* NaBeP in P63/mmc: DFT (r2SCAN) density 2.04 g/cm^3, cohesive energy per atom 3.34 eV per atom
* Rb2MnCl5 in Cmc21: r²SCAN+U+rVV10 magnetization M 0.5 Bohr magnetons per atom
* Gd6PdGa3 in Amm2: DFT (r2SCAN) (remark: the magnetic order is undecided) maximum local moment m_max 7.44 Bohr magnetons, magnetisation μ0M 2.17 T, abs((N_↑ − N_↓)/(N_↑ + N_↓)) at EF 3 %, FM stabilisation energy against the most favourable competing order 1 meV per magnetic atom
* RbNaCdTe2 in I-4m2: HSEsol volume 34 Å^3/atom
* Li2CoBr4 in Cmmm: r²SCAN+rVV10 volume 22 Å^3/atom
* ThPb in P63/mmc: DFT (r2SCAN) density 10.72 g/cm^3, cohesive energy per atom 4.78 eV per atom, density of states at the Fermi level 0.337 per eV per atom [lab value: ThPb (tetragonal, related to α-ThSi2, I41/amd): density = 12.51 g/cm³ (X-ray density, X-ray powder diffraction)]
* 6R-PbI2 in R-3m: hybrid DFT (HSE06) calculated minimum direct band gap 2.93 eV [lab value: PbI2 (P-3m1): band gap = 2.4 eV (approximate)]
* Mo3O(P2O7)2 in Pmmn: r²SCAN+U density 3.80 g/cm^3, energy relative to the most stable decomposition products 115 meV atom⁻¹
* HgAuI3 in I4122: DFT (PBE) magnetization M 0.0 Bohr magnetons per atom
* elpasolite K2NaScF6: DFT (r2SCAN) volume 15 Å^3/atom [lab value: volume = 15.20 Å³/atom (diffraction)]
* K2GeF6 in Fm-3m: hybrid DFT (HSE06) calculated VBM–CBM gap 8.7 eV
* KMnRhS3 in R3m: DFT (r2SCAN) magnetization M 0.0 Bohr magnetons per atom
* LiLu2NbO6 in R3: DFT (r2SCAN) density 7.22 g/cm^3, energy relative to the most stable decomposition products 74 meV atom⁻¹, cohesive energy per atom 6.66 eV per atom
* K3GaAs2 in Ibam: rev-vdW-DF2 volume 31 Å^3/atom
* Ba4Co4O11 in R-3m: r²SCAN+U E_form -1.9 eV per atom
* WBeB in Pnma: DFT (r2SCAN) E_form -0.3 eV per atom